h-MgO (space group P6_3/mmc, No. 194) (ε_biax = -2.4% in the (11-20) plane) was studied in PET-OMat-S (machine-learned potential), where its cell volume per atom equals 11.2 Å3/atom. Measurements on unstrained MgO (Fm-3m) find a volume of 9.33 Å³/atom (298 K, diffraction).

Within optB86b-vdW, Ru3Rh (space group Pm-3m, No. 221) is found to have a cell volume per atom of 13.6 Å3/atom.

SiC (space group P6_3/mmc, No. 194) was studied in PET-MAD-S 1.6 (machine-learned potential), where its cell volume per atom equals 8.3 Å3/atom. Experiment gives SiC (R3m) a volume of 10.35 Å³/atom (diffraction).

LaYTe3 (space group P3m1) was studied in DFT (PBEsol), where its cell volume per atom equals 33.6 Å3/atom.

Within r2SCAN meta-GGA, D0a MoNi3 is found to have a cell volume per atom of 11.6 Å3/atom. In the lab, it shows a volume of 11.90 Å³/atom (diffraction).

WIr3O8 (space group R-3, No. 148) was studied in DFT (PBEsol), where its cell volume per atom equals 9.8 Å3/atom.

NbWO5 (space group I4mm, No. 107) was studied in r2SCAN meta-GGA, where its cell volume per atom equals 18.4 Å3/atom.

Within DFT (PBEsol), Sc2GaN3 (space group Immm) is found to have a cell volume per atom of 10.7 Å3/atom.

Within r2SCAN meta-GGA, LaTaTe (space group P4/nmm, No. 129) (under an applied pressure of 4 GPa) is found to have a cell volume per atom of 28.1 Å3/atom.

NbMoN2 (space group P-3m1, No. 164) was studied in DFT (PBEsol), where its cell volume per atom equals 10.2 Å3/atom.

Within DFT (PBEsol), In3P2Sb (space group C222, No. 21) is found to have a cell volume per atom of 28.7 Å3/atom.

Within DFT (PBE), CuAu-ordered GaAlAs2 (space group P-4m2, No. 115) (ε_biax = +1% in the (001) plane) is found to have a cell volume per atom of 23.9 Å3/atom.